crystal; space group; functional; remark; heat of formation [eV per atom]; experiment
antifluorite diberyllium boride; Fm-3m, cubic; DFT (LDA); -; 0.05; formation enthalpy = -16.7 kcal/mol, or -0.241 eV/atom (298 K)
delta-yttrium sulfide; -; DFT-PBEsol; -; -2.15; formation enthalpy = -1180 kJ/mol (298 K)
hexagonal cadmium sulfide; -; r2SCAN+rVV10; -; -0.79; formation enthalpy = -0.839 eV/atom (single crystal, 298 K)
Cs2AgF4; Cmce, orthorhombic; MS2; -; -2.10; -
NiO; Fm-3m; r2SCAN+D3; D3 may have made this false; -1.18; formation enthalpy = -239.7 kJ/mol, or -1.242 eV/atom (rocksalt, 298 K)
Ce3Pd3Bi4; I-43d, cubic; optB86b-vdW; -; -0.79; -
CsYTe3O8; R-3, rhombohedral; DFT-r2SCAN; -; -1.84; -
tetragonal dimanganese antimonide; -; PBE+D3; -; 0.00; formation enthalpy = -7.8 kcal/mol (298 K)
NdB6; Pm-3m; rev-vdW-DF2; -; -0.49; formation enthalpy = -327 kJ/mol (at 298 K)
La10OSe14; I4_1/acd, tetragonal; HSEsol; -; -2.42; -
A15 Nb3Pb; Pm-3n; DFT (LDA); -; 0.06; formation enthalpy = -41.6 kJ/mol (high-temperature direct synthesis calorimetry)
ZnCr2Se4; Fd-3m; optB88-vdW; -; -0.61; -
K2B4O7 (potassium tetraborate); P-1, triclinic; DFT-r2SCAN; -; -2.56; K2B4O7 (phase not stated): formation enthalpy = -796.9 kcal/mol (polycrystal, 298 K, solution calorimetry)
rhombohedral cesium germanium bromide; R3m, rhombohedral; SCAN; -; -1.23; -
Sn2P2S6; Pc; r2SCAN+D4; -; -0.43; -
CuF; F-43m; PET-OMat (a learned potential that was trained on PBE), at its own relaxed structure and not DFT's; -; -0.78; -
LuNi2B2C; I4/mmm; r2SCAN+rVV10; -; -0.56; -
ErSi (erbium monosilicide); Cmcm, orthorhombic; MACE-MPA-0 (a learned potential that was trained on PBE), at its own relaxed structure and not DFT's; -; -0.83; -
NaCl-type neodymium nitride; -; revPBE+D3; -; -1.43; formation enthalpy = -327 kJ/mol (rock salt)
A15 trivanadium silicide; -; r2SCAN+rVV10; -; -0.52; formation enthalpy = -185.6 kJ/mol (powder, calorimetry)
KIn(TeO3)2; Pnma, orthorhombic; DFT-r2SCAN; -; -1.49; -
Rb4Ge(P2S6)2; C2/c; DFT-r2SCAN; -; -0.81; -
L12 scandium trialuminide; Pm-3m, cubic; r2SCANh; -; -0.49; formation enthalpy = -174 kJ/mol (L12 ordered cubic, 300 K)
Cu3CdTi4O12; Im-3; revPBE; -; -1.89; -
A15 trimolybdenum silicide; Pm-3n, cubic; AM05; -; -0.40; formation enthalpy = -116.4 kJ/mol (cubic)
Ba2BiInS5; Cmc2_1, orthorhombic; r2SCAN+rVV10, corrected for spin-orbit coupling; -; -1.48; -
defect chalcopyrite zinc thiogallate; I-4, tetragonal; RPBE; -; -0.70; -
zincblende boron phosphide; -; BEEF-vdW, with its ensemble's spread; -; -0.44; formation enthalpy = -27.6 kcal/mol (cubic, 298 K)
NaInTe2; I4/mcm, tetragonal; DFT-PBE; -; -0.58; -
livingstonite (HgSb4S8); -; r2SCAN+rVV10, corrected for spin-orbit coupling; -; -0.29; -
β-silicon carbide; -; r2SCANh; -; -0.32; formation enthalpy = -62.7 kJ/mol (3C, 298 K)
jadarite (NaLiHSiB3O8); -; optB86b-vdW; -; -2.45; -